Simulation summary

MoGeSi (Fdd2)
functional: r2SCAN+rVV10
density of states within about 0.2 eV of the Fermi level: 0.237 states/eV per atom

ordered Sr<sub>2.5</sub>Ca<sub>0.5</sub>Ag<sub>2</sub>Li (C2/m)
functional: PBEsol
formation energy: -0.15 eV per atom

SrAuSb (P-6m2)
functional: MS2
volume: 28.2 Å³ per atom
measured: SrAuSb (P63/mmc): volume 27.40 Å³/atom (diffraction)

ScPt<sub>2</sub>Ni (Cmmm)
functional: vdW-DF-cx
density of states within about 0.4 eV of the Fermi level: 0.762 states/eV per atom
spin polarisation near the Fermi level: -21.34 %
largest spin moment on one atom: 0.382 μB

Pd<sub>2</sub>ZnAl (P4/mmm), fixed Pd<sub>2</sub>AuAl cell
functional: r2SCAN
resistivity from phonons at 300 K (in the basal plane): 16.50 μΩ cm
resistivity from phonons at 300 K (along c): 9.676 μΩ cm
electron-phonon coupling constant λ: 0.611
electrons' mean free path at 300 K: 9.824 nm

ZnCdGeSe<sub>4</sub> (I-4)
functional: PBEsol
lowest optical phonon at the zone centre (negative if imaginary): 59.42 cm⁻¹
mean electronic relative permittivity: 7.635
long-wavelength refractive index (mean over directions): 2.763

Y<sub>3</sub>PdAg<sub>2</sub> (P4/mmm)
functional: HISS
volume: 23.4 Å³ per atom

Ga2PSb (P3m1), -1% uniaxial strain along [1-100]
functional: PBEsol
density of states within about 0.2 eV of the Fermi level: 0.056 states/eV per atom
energy relative to the unstrained cell: 0.737 meV/atom
uniaxial stress, positive in tension: -0.967 GPa

MnAl<sub>2</sub>Si (P6<sub>3</sub>/mmc)
functional: r2SCAN
volume: 13.6 Å³ per atom

ZnZrRuRh (F-43m)
functional: HSE06
density of states within about 0.2 eV of the Fermi level: 0.491 states/eV per atom
mean Fermi velocity: 6.093 10⁵ m/s
shear modulus (Hill average): 80.13 GPa
Young's modulus (Hill average): 210.7 GPa
elastic constant C11: 284.7 GPa
elastic constant C12: 142.0 GPa

Mn<sub>2</sub>Rh<sub>2</sub>BiSb (P-4m2)
functional: HSE03
net magnetic moment: 1.36 μB per atom

AgPt2Ga (I4/mmm), on the lattice of MgPt2Ga
functional: r2SCAN
computed band gap: 0.00 eV

La<sub>3</sub>HF<sub>2</sub>Cl<sub>6</sub> (Cm)
functional: vdW-DF2
volume: 25.0 Å³ per atom

Nb4AlC2As (P-6m2)
functional: LDA
remark: doubtful: it includes the strain energy of another functional's geometry
formation energy: -0.64 eV per atom

Ta2VSi2Ge (Cmmm)
functional: AM05
density of states within about 0.2 eV of the Fermi level: 0.534 states/eV per atom

In<sub>3</sub>BP<sub>2</sub>Sb<sub>2</sub> (Cm)
functional: r2SCAN
remark: without LO-TO splitting
highest zone-center phonon frequency: 537 cm⁻¹

Ti2ZrVGe2 (P-4m2), -1.5% biaxial strain in the (001) plane
functional: PBEsol
volume: 16.0 Å³ per atom

TiRu7 (Fmm2)
functional: r2SCAN+D3(BJ)
density of states within about 0.2 eV of the Fermi level: 0.865 states/eV per atom

LiFe2IO6 (R3)
functional: HSE06
remark: without LO-TO splitting
highest zone-center phonon frequency: 714 cm⁻¹

MgY<sub>3</sub>N (Pm-3m)
functional: PET-MAD-S 1.6 (machine-learned potential)
longitudinal speed of sound in a polycrystal: 5.724 km/s
transverse speed of sound in a polycrystal: 3.457 km/s
elastic Debye temperature: 399.7 K

GaAlNSb (P-4m2)
functional: PET-OMat-S (machine-learned potential)
lowest optical phonon at the zone centre (negative if imaginary): -41.70 cm⁻¹

Ag<sub>4</sub>Al<sub>3</sub> (Immm), +2% isotropic strain within the (001) plane
functional: r2SCAN
longest distance from Ag to its first shell of neighbours: 3.035 Å
strain normal to the (001) plane: -1.440 %

MgY<sub>2</sub>HfO<sub>6</sub> (R-3)
functional: WC
mean electron effective mass: 0.61 electron masses

Sr<sub>2</sub>GaNbO<sub>6</sub> (Fm-3m)
functional: r2SCAN+D3(BJ)-ATM
remark: without LO-TO splitting
highest zone-center phonon frequency: 858 cm⁻¹